Calculated properties

According to r2SCAN, tetragonal Li$_{2}$MgGeSe$_{4}$ (space group I$\bar{4}$, no. 82) has a mass per unit volume of 3.627 g cm⁻³, an average nearest-neighbor distance of 2.442 Å, a unit cell dimension a of 5.938 Å, a cell parameter along the c axis of 11.08 Å and a mean nearest-neighbour (NN) distance of selenium for a coordination number of 4 of 2.519 Å. In experiments on Li2MgGeSe4 (orthorhombic), the density is 3.686 g/cm³ (single crystal, 153 K, calculated from X-ray cell).
At the PBEsol level, orthorhombic Ag$_{2}$B (space group Pnnm, no. 58) shows a mass per unit volume of 8.645 g cm⁻³, an average nearest-neighbor distance of 2.253 Å, a unit cell dimension a of 4.377 Å, a lattice constant b of 5.441 Å, a cell parameter along the c axis of 3.655 Å and an Ag-site bond length averaged over the 3 nearest neighbours of 2.281 Å.
At the r2SCAN level, hexagonal SiGe (space group P$\bar{6}$m2, no. 187) shows a mass per unit volume of 3.924 g cm⁻³, an average nearest-neighbor distance of 2.389 Å, a unit cell dimension a of 3.913 Å, a cell parameter along the c axis of 12.85 Å and a Si-site bond length averaged over the 4 nearest neighbours of 2.394 Å.
At the r2SCAN+D3(BJ) level, rhombohedral Au$_{2}$Ga$_{2}$Se$_{3}$Te (space group R3m, no. 160) shows a mass per unit volume of 6.989 g cm⁻³, an average nearest-neighbor distance of 2.481 Å, a unit cell dimension a of 4.037 Å, a cell parameter along the c axis of 45.33 Å and an Au-site bond length averaged over the 4 nearest neighbours of 2.539 Å.
According to r2SCAN, wolframite InTaO$_{4}$ (space group P2/c, no. 13) has a mass per unit volume of 8.234 g cm⁻³, an average nearest-neighbor distance of 1.962 Å, a unit cell dimension a of 4.842 Å, a lattice constant b of 5.799 Å, a cell parameter along the c axis of 5.168 Å and a cell angle beta (conventional cell) of 91.32 deg. Experimentally, it has a = 4.826, b = 5.775, c = 5.155 Å (wolframite, powder XRD, on the paper's own axes).
According to PBEsol, orthorhombic W$_{3}$Mo (space group Immm, no. 71) has a mass per unit volume of 17.23 g cm⁻³, an average nearest-neighbor distance of 2.726 Å, a unit cell dimension a of 3.146 Å, a lattice constant b of 4.452 Å, a cell parameter along the c axis of 8.909 Å and a W-site bond length averaged over the 8 nearest neighbours of 2.726 Å.
According to r2SCAN, tetragonal LaCo$_{2}$SnSi (space group I4mm, no. 107) has a mass per unit volume of 7.378 g cm⁻³, an average nearest-neighbor distance of 2.485 Å, a unit cell dimension a of 4.079 Å, a cell parameter along the c axis of 10.92 Å and a Sn-site bond length averaged over the 4 nearest neighbours of 2.522 Å.
At the r2SCAN level, orthorhombic BAlIn$_{2}$N$_{3}$P (space group Amm2, no. 38) shows a mass per unit volume of 5.295 g cm⁻³, an average nearest-neighbor distance of 1.872 Å, a unit cell dimension a of 3.342 Å, a lattice constant b of 6.495 Å, a cell parameter along the c axis of 9.836 Å and a mean nearest-neighbour (NN) distance of aluminum for a coordination number of 3 of 1.971 Å.
According to r2SCAN, rhombohedral Co$_{2}$Ag$_{3}$ (space group R$\bar{3}$m, no. 166) has a mass per unit volume of 9.787 g cm⁻³, an average nearest-neighbor distance of 2.733 Å, a unit cell dimension a of 2.733 Å, a cell parameter along the c axis of 34.73 Å and a Co-site bond length averaged over the 12 nearest neighbours of 2.747 Å.
According to r2SCAN, monoclinic Hf$_{4}$Si$_{3}$Ge (space group Pm, no. 6) has a mass per unit volume of 10.50 g cm⁻³, an average nearest-neighbor distance of 2.598 Å, a unit cell dimension a of 5.251 Å, a lattice constant b of 3.798 Å, a cell parameter along the c axis of 6.904 Å and a cell angle beta (conventional cell) of 90.05 deg.
At the r2SCAN level, hexagonal Ti$_{6}$AgGa (space group P$\bar{6}$m2, no. 187) shows a mass per unit volume of 5.808 g cm⁻³, an average nearest-neighbor distance of 2.813 Å, a unit cell dimension a of 5.708 Å, a cell parameter along the c axis of 4.710 Å and a Ga-site bond length averaged over the 12 nearest neighbours of 2.849 Å.
According to HSE06, Sr2CdBiSb (space group Cmc21) has a mass per unit volume of 5.915 g cm⁻³, an average nearest-neighbor distance of 3.113 Å, a unit cell dimension a of 4.828 Å, a lattice constant b of 18.28 Å, a cell parameter along the c axis of 7.867 Å and a Bi-site bond length averaged over the 6 nearest neighbours of 3.242 Å.